- Zr3Se4Te2 (P-3m1): rVV10 bulk elastic modulus 32 GPa
- ordered Ba0.5Sr0.5Si2 (C2221): DFT (LDA) volume per atom 23.1 A^3/atom
- ordered GaP0.25Sb0.75 (Cm), -2.4% equibiaxial strain in (001), other strain components zero: CHGNet 0.3.0 (machine-learned potential) energy relative to the unstrained structure 9.596 meV atom⁻¹, mean in-plane stress (negative in compression) -2.441 GPa
- AlRu3Sc2 (Cmmm): WC density of states within about 0.2 eV of the Fermi energy 0.899 states/eV per atom
- K5AuO2S (P4/mmm): MACE-MPA-0+D3(BJ) (machine-learned potential) elastic stiffness coefficient c44 5.14 GPa, isotropic Poisson ratio (VRH) 0.325, speed of sound (longitudinal, polycrystalline) 3.688 km s⁻¹, polycrystalline shear wave velocity 1.878 km s⁻¹, Debye temperature from elastic constants 208.7 K
- SrIr2In2 (I4/mmm): DFT-PBEsol (ρλ)_ab 19.30 10⁻¹⁶ Ω m², ρλ figure of merit for c-axis transport 13.82 10⁻¹⁶ Ω m², isotropic Poisson ratio (VRH) 0.367, speed of sound (longitudinal, polycrystalline) 3.784 km s⁻¹, polycrystalline shear wave velocity 1.736 km s⁻¹, Debye temperature from elastic constants 207.8 K
- AlScPAs (R3m), +0.5% equibiaxial strain in (11-20): DFT (r2SCAN) unit-cell edge length c 40.95 Å, ρ 3.006 g/cm^3, nearest-neighbor distance averaged over all atoms 2.476 Å, minimum first-shell distance around P 2.381 Å, first-shell P bond distance (max.) 2.583 Å, strain perpendicular to the (11-20) plane -0.450 %
- molybdenum trifluoride (R-3c): BLYP (remark: not the ground state) lowest ω_opt(Γ) (< 0 if imaginary) 136.4 cm^-1
- AlVTiN (P-6m2): PET-MAD-S 1.6 (machine-learned potential) bulk elastic modulus 151 GPa
- CoSr2O2Cl2 (I4/mmm): DFT (r2SCAN) lattice parameter a 4.032 Å, unit-cell edge length c 15.27 Å, ρ 4.509 g/cm^3, nearest-neighbor distance averaged over all atoms 2.390 Å [lab value: a = 4.063, c = 15.125 Å (powder X-ray diffraction)]
- cubic BAs (F-43m): r²SCAN0 calculated minimum direct energy gap 4.838 eV [lab value: smallest direct gap = 4.12 eV (zinc blende, 300 K, spectroscopic ellipsometry)]
- Ga2Cu2CaLa (P-3m1), constrained to the SrCaCu2Ga2 lattice: DFT (r2SCAN) nearest-neighbor distance averaged over all atoms 2.733 Å, mean distance d_avg of the 12 nearest atoms from the La site 3.260 Å
- LiSr2CuO4 (P4/mmm): SevenNet-0 (machine-learned potential) elastic stiffness coefficient c44 36.18 GPa, isotropic Poisson ratio (VRH) 0.280, speed of sound (longitudinal, polycrystalline) 5.569 km s⁻¹, polycrystalline shear wave velocity 3.080 km s⁻¹, Debye temperature from elastic constants 428.4 K
- LiC2N2Br (C2/m): RPA@r²SCAN (remark: doubtful: it includes the strain energy of another functional's geometry) ΔEf 0.10 eV/atom
- Cd3Ni2Co (P4/mmm): hybrid DFT (HSE06) volume per atom 14.7 A^3/atom
- ordered CaOBr0.25Cl0.75 (Cm): r²SCAN+D3(BJ) ρ 2.867 g/cm^3, nearest-neighbor distance averaged over all atoms 2.202 Å, lattice parameter a 18.02 Å, unit-cell edge length b 4.397 Å, unit-cell edge length c 6.192 Å, cell angle beta (conventional cell) 104.2 degrees